{"compound": "La2AgSi", "space_group": "No. 225", "method": "BLYP", "V/N [Å^3/atom]": 28.5}
{"compound": "Be2ZnSe3", "space_group": "No. 9", "method": "MACE-MPA-0 (machine-learned potential)", "heat of formation [eV atom⁻¹]": -0.76}
{"compound": "K2LuInO4", "space_group": "No. 10", "method": "vdW-DF-cx", "heat of formation [eV atom⁻¹]": -2.32}
{"compound": "Ti2ZnGa5", "space_group": "No. 65", "method": "PET-MAD-S 1.6 (machine-learned potential)", "remark": "without LO-TO splitting", "highest Γ-point phonon frequency [cm⁻¹]": 266}
{"compound": "HfZr2TiN2", "space_group": "No. 38", "method": "LAK", "calculated bandgap [eV]": 0.00}
{"compound": "Zr2NbSb", "space_group": "No. 40", "method": "DFT (LDA)", "electronic DOS in a window of about ±0.2 eV centered on the Fermi energy [states/eV per atom]": 1.361}
{"compound": "Mn3Fe", "space_group": "No. 221", "method": "r2SCAN+rVV10", "calculated bandgap [eV]": 0.00}
{"compound": "titanium(IV) selenide (TiSe2)", "space_group": "No. 186", "system": "+0.8% biaxial strain in the (0001) plane", "method": "optB88-vdW", "V/N [Å^3/atom]": 23.1, "expt.": "unstrained TiSe2 (P-3m1): volume 21.80 Å³/atom (diffraction)"}
{"compound": "Rb2Cu2HfS4", "space_group": "No. 21", "system": "+3% uniaxial strain along [001]", "method": "hybrid DFT (HSE06)", "remark": "without LO-TO splitting", "highest Γ-point phonon frequency [cm⁻¹]": 389}
{"compound": "Cd2ZrN2", "space_group": "No. 164", "method": "DFT (PBEsol)", "frequency of the lowest Γ-point optical mode (negative values denote imaginary frequencies) [cm⁻¹]": 55.87}
{"compound": "MgS2", "space_group": "No. 205", "system": "+2% biaxial strain in the (001) plane", "method": "PET-OMAD-S (machine-learned potential)", "E(ε) − E(0) [meV atom⁻¹]": 5.745, "average of the two in-plane principal stresses (tension taken as positive) [GPa]": 2.387}
{"compound": "Ga2Te3", "space_group": "Cc", "method": "hybrid DFT (HSE06)", "Γ-point frequency of the computational cell's topmost phonon branch [cm⁻¹]": 236.2}
{"compound": "CdSn", "space_group": "No. 221", "method": "r2SCAN+SOC", "calculated bandgap [eV]": 0.00}
{"compound": "Ta3VCr8", "space_group": "P-4m2", "method": "DFT (r2SCAN)", "remark": "without LO-TO splitting", "highest Γ-point phonon frequency [cm⁻¹]": 427}
{"compound": "FrAg3S2", "space_group": "No. 164", "method": "DFT (r2SCAN)", "frequency of the lowest Γ-point optical mode (negative values denote imaginary frequencies) [cm⁻¹]": 41.04, "average ε∞": 4.304, "isotropically averaged refractive index n(λ → ∞)": 2.075, "refractive index difference ne − no": -0.313}
{"compound": "copper(I) tetrathiophosphate (Cu3PS4)", "space_group": "No. 121", "method": "DFT (LDA)", "directionally averaged hole effective mass (harmonic mean) [m_0]": 0.397}